DFT results

We ran GGA-PBEsol on a neutral Co-on-Hf antisite in HfCo2 in Fd-3m (24-atom cell) (remark: doubtful) and found that its density of states within about 0.4 eV of the Fermi level is 1.350 states/eV per atom and its net spin moment of the cell is 9.925 μB. We ran GGA-PBE on the (100) facet of In₂O₃ in C2/m (11.6 Å thin film) and found that its calculated smallest direct gap is 0.784 eV. When In2O3 (Ia-3) is measured, the optical gap is 3.75 eV (undoped). When the (0001) facet of Au₂InGa₂ in P6₃/mmc (19.3 Å thin film) is calculated with GGA-PBEsol, the surface energy is 0.84 J/m2. When aluminum incorporated on the cadmium sublattice (AlCd) (next to 2 S and 2 Se) in Cd₃SeS₂ in Cmc2₁ (5.56% Al doping) is calculated with r2SCAN meta-GGA, the lattice constant a is 12.62 Å, the lattice constant b is 7.299 Å, the lattice constant c is 6.897 Å, the mean distance from the doped site to its 4 nearest neighbours is 2.364 Å and the change in volume per atom is -0.358 %. When a 2D sheet of 3R-GaSe (1L) is calculated with PBEsol+D3(BJ), the calculated smallest direct gap is 2.416 eV. In the lab, GaSe (R3m) shows a band gap of 3.5 eV (film, doped, 1 layer, 77 K, Scanning tunnelling spectroscopy). We ran PBE+D3(BJ) on Se2S7 in P1 and found that its density is 3.016 g/cm³, its mean distance to the nearest neighbour is 2.124 Å, its lattice constant a is 6.153 Å, its lattice constant b is 6.247 Å, its lattice constant c is 6.266 Å and its mean distance from Se to its 2 nearest neighbours is 2.262 Å. We ran PBE+D3(BJ) on TiSnSSe₃ in Pm and found that its lattice constant a is 5.867 Å, its lattice constant b is 3.582 Å, its lattice constant c is 6.537 Å, its density is 5.265 g/cm³, its mean distance to the nearest neighbour is 2.543 Å and its β of the conventional cell is 90.03 °. When a 2D sheet of As₂S₃ in P2₁/c (2-layer stack) is calculated with HSE06 hybrid DFT, the calculated smallest direct gap is 2.839 eV. In experiments on bulk As2S3 (phase not stated), the smallest direct gap is 2.8 eV (single crystal, absorption). We ran GGA-PBEsol on a sheet of InVSe4 in P2/m (1 layer) and found that its magnetic moment is 0.06 μB/atom. When a neutral cobalt vacancy (VCo) (next to 8 Al, 1 Co and 1 Rh) in RhPtCo₃Al₁₀ in Pm (relative to the pure elements, supercell of 30 atoms) is calculated with r2SCAN meta-GGA (remark: doubtful: it includes the strain energy of another functional's geometry), the formation energy is 1.84 eV. When the (11-20) facet of hcp Ag in P6₃/mmc (4.4 Å thin film) is calculated with GGA-PBE, the mean distance to the nearest neighbour is 2.838 Å, the distance between the film's outermost nuclei is 2.807 Å and the shortest distance between two atoms is 2.807 Å. We ran GGA-PBE on N substituting for O (2-fold site) in Li2PbMgP2O8 in P-3 (12.5% N) and found that its net spin moment of the cell is 1 μB and its largest spin moment on one atom is 0.510 μB. We ran GGA-PBEsol on the (10-11) facet of CaAl2Si2-type BaCd₂As₂ in P-3m1 (13.9 Å thin film) and found that its calculated smallest direct gap is 0.410 eV. When bulk BaCd2As2 (P-3m1) is measured, the band gap is 0.73 eV (powder, photoluminescence). When the (001) facet of eta-AuSn₄ in Ccce (6.5 Å thin film) is calculated with r2SCAN meta-GGA, the mean distance to the nearest neighbour is 2.703 Å, the distance between the film's outermost nuclei is 4.754 Å and the shortest distance between two atoms is 2.700 Å. When the (101) facet of L10 FePt (6.5 Å thin film) is calculated with GGA-PBEsol, the surface energy is 2.10 J/m2. We ran GGA-PBE on the (001) facet of TiGeSi in P2/c (6.1 Å thin film) and found that its work function is 4.62 eV.